Calculated properties

## MoSTe, 2D sheet, uniaxial Δa/a$_{0}$ = -1%, with a the shortest lattice vector
PBEsol+D3(BJ) results
remark: doubtful
electron affinity: 4.8 eV

## rhombohedral SnNiTe$_{2}$ [R-3m]
PBEsol results
density of states within about 0.2 eV of the Fermi level: 0.646 states/eV per atom
mean Fermi velocity: 7.284 10⁵ m/s

## tetragonal LaTeCl [P4/nmm], -2.4% uniaxial deformation along [110]
r2SCAN results
hole mass (harmonic mean over directions): 0.539 m_e
energy relative to the unstrained cell: 5.441 meV/atom
uniaxial stress, positive in tension: -2.542 GPa

## tetragonal WMoN [I4$_{1}$md], +1% uniaxial deformation along [110]
PET-MAD-S 1.6 (machine-learned potential) results
energy relative to the unstrained cell: 1.258 meV/atom
uniaxial stress, positive in tension: 3.192 GPa

## monoclinic Sn$_{2}$GeSi$_{3}$N$_{8}$ [Pm], -3% biaxial (010) strain at constant perpendicular cell length
PBE0@PBE results
calculated band gap: 4.2 eV

## orthorhombic LAO (LaAlO$_{3}$) [Imma], strained +1.12% in shear between [100] and [010]
PBEsol results
remark: without LO-TO splitting
top optical phonon: 754 cm-1

## NbSnS$_{4}$, 2D sheet
PBE results
lattice constant a: 3.569 Å
lattice constant b: 6.503 Å
mean distance to the nearest neighbour: 2.477 Å
height between the outermost atoms: 2.940 Å

## orthorhombic SnGeO$_{4}$ [Cmmm]
PBEsol results
longest distance from Ge to its first shell of neighbours: 1.945 Å

## lithium fluoride (LiF), at 5 GPa
PBE0@PBE results
calculated smallest direct gap: 13.05 eV
lab value: LiF (Fm-3m) at ambient pressure: band gap = 14.2 eV (single crystal, direct)

## monoclinic hafnium(IV) fluoride (HfF$_{4}$) [P2/c]
LDA results
calculated smallest direct gap: 6.261 eV

## FeSbO4 [F222], +2.4% biaxial strain in the (100) plane
LDA+U results
net moment: 0.0 μB/atom

## Si6C4SnGe [P1]
LAK results
density of states within about 0.4 eV of the Fermi level: 0.187 states/eV per atom

## trigonal Co$_{5}$Al$_{2}$Cu [P3m1]
PBE results
net moment: 0.8 μB/atom

## Sr2ZrNbO6 [C2/m]
PBE results
density of states within about 0.2 eV of the Fermi level: 0.239 states/eV per atom

## orthorhombic Pt$_{2}$SiGe [Pmc2$_{1}$]
PBEsol results
volume: 16 Å³/atom

## cubic antiperovskite trisodium oxybromide
PBE results
hole mass (harmonic mean over directions): 1.463 m_e

## tetragonal Fe$_{5}$Co$_{4}$Ni [P4/mmm]
WC results
net moment: 2.2 μB/atom
lab value: Fe5Co4Ni (alloy, Im-3m): saturation moment per atom = 2.126 μB (300 K, VSM saturation at room temperature)

## InVO4 [Cmcm]
TPSS results
remark: doubtful: it includes the strain energy of another functional's geometry
energy of formation: -2.0 eV/atom

## monoclinic Si$_{3}$GeO$_{8}$ [C2], in the unit cell of SnSi$_{3}$O$_{8}$
PBE+D3 results
calculated smallest direct gap: 4.625 eV

## YScSi2O7 [C2]
PBE results
density: 3.654 g/cm³
mean distance to the nearest neighbour: 1.741 Å
lattice constant a: 6.750 Å
lattice constant b: 8.776 Å
lattice constant c: 4.735 Å
β of the conventional cell: 101.9 °

## trigonal MgZn$_{3}$O$_{4}$ [P3m1], -1.6% (0001) biaxial strain
HSE06@PBE results
calculated band gap: 3.0 eV
lab value: Mg0.25Zn0.75O (alloy, wurtzite, P63mc): band gap = 3.8 eV (film, 300 K, optical absorption)

## IrMoO5 [Amm2], -0.8% biaxial strain in the (001) plane
PBEsol results
density of states within about 0.2 eV of the Fermi level: 0.260 states/eV per atom
mean in-plane stress, positive in tension: -4.826 GPa

## tetragonal NbTaC$_{2}$ [P4/mmm]
PW91 results
density of states within about 0.2 eV of the Fermi level: 0.347 states/eV per atom
mean Fermi velocity: 8.455 10⁵ m/s
shear modulus (Hill average): 230.4 GPa
Young's modulus (Hill average): 556.2 GPa
elastic constant C11: 605.1 GPa
elastic constant C12: 228.6 GPa

## orthorhombic AlB$_{5}$P$_{6}$ [Amm2], at 0.5 GPa
r²SCAN+rVV10 results
volume: 17 Å³/atom